DFT results

With r2SCAN meta-GGA, we obtain for GdMgNi4 (No. 216) a cell volume per atom of 14.1 Å³/atom. Calculations on Ta2ZnGa5 (No. 115) with r2SCAN meta-GGA yield a cell volume per atom of 15.5 Å³/atom. With DFT (PBEsol), we obtain for Nb3Cr3C (Fd-3m) a cell volume per atom of 13.3 Å³/atom. In experiments on HoTiGe (P4/nmm), the volume is 20.30 Å³/atom (diffraction). With r2SCAN meta-GGA, we obtain for HoTiGe (No. 129) (nonmagnetic calculation) a cell volume per atom of 20.6 Å³/atom. Calculations on Y7Pd2Te2 (No. 44) with r²SCAN+rVV10 yield a cell volume per atom of 27.3 Å³/atom. Calculations on MgNi8Co3(PO4)8 (No. 1) with r²SCAN+U yield a cell volume per atom of 10.8 Å³/atom. Calculations on CsSm5Te8 (No. 12) with r²SCAN+rVV10 yield a cell volume per atom of 38.7 Å³/atom. With r2SCAN meta-GGA, we obtain for AuSi (Imma) a cell volume per atom of 26.9 Å³/atom. Measurements on Rb2Zn5As4 (Cmcm) find a volume of 22.12 Å³/atom (173 K, diffraction). Calculations on Rb2Zn5As4 (No. 63) with r²SCAN+rVV10 yield a cell volume per atom of 21.7 Å³/atom. With r²SCAN+rVV10, we obtain for As4Te3S3 (No. 8) a cell volume per atom of 25.6 Å³/atom. When PtBi2 (Pa-3) is measured, the volume is 25.09 Å³/atom (diffraction). With rev-vdW-DF2, we obtain for PtBi2 (P31m) a cell volume per atom of 26.4 Å³/atom. With DFT (PBEsol), we obtain for Ni4Cu5 (I4/mmm) a cell volume per atom of 10.8 Å³/atom. Experimentally, Co2NbGa (Fm-3m) has a volume of 13.17 Å³/atom (diffraction). With r²SCAN+rVV10, we obtain for Co2NbGa (Fm-3m) a cell volume per atom of 12.9 Å³/atom. With r²SCAN+rVV10, we obtain for Li2Gd2Sb2Se9 (Pbam) a cell volume per atom of 25.3 Å³/atom. With r²SCAN+rVV10, we obtain for ZrNb2Te6 (No. 12) a cell volume per atom of 28.1 Å³/atom. With r2SCAN meta-GGA, we obtain for Cu3NbTe4 (No. 121) a cell volume per atom of 27.0 Å³/atom. In experiments on V3B2 (P4/mbm), the volume is 10.02 Å³/atom (diffraction). With DFT (PBEsol), we obtain for V3B2 (No. 127) a cell volume per atom of 9.6 Å³/atom. In experiments on La2ZnTiO6 (P21/c), the volume is 12.33 Å³/atom (diffraction). With r2SCAN meta-GGA, we obtain for double perovskite La2ZnTiO6 a cell volume per atom of 12.4 Å³/atom. As measured, Ba3CeRu2O9 (P63/mmc) has a volume of 14.67 Å³/atom (diffraction). With r2SCAN meta-GGA, we obtain for Ba3CeRu2O9 (No. 194) a cell volume per atom of 14.8 Å³/atom. With r²SCAN+rVV10, we obtain for Ti3N2 (No. 167) a cell volume per atom of 11.1 Å³/atom. With r2SCAN meta-GGA, we obtain for TaPt6Zn (No. 225) a cell volume per atom of 15.2 Å³/atom. Calculations on Ni2ZnSn (No. 225) with r2SCAN meta-GGA yield a cell volume per atom of 13.4 Å³/atom. With r2SCAN meta-GGA, we obtain for Li4Sn3O8 (No. 213) a cell volume per atom of 10.8 Å³/atom. Calculations on La3GaN (I4/mcm) (no spin) with r2SCAN meta-GGA yield a cell volume per atom of 26.0 Å³/atom.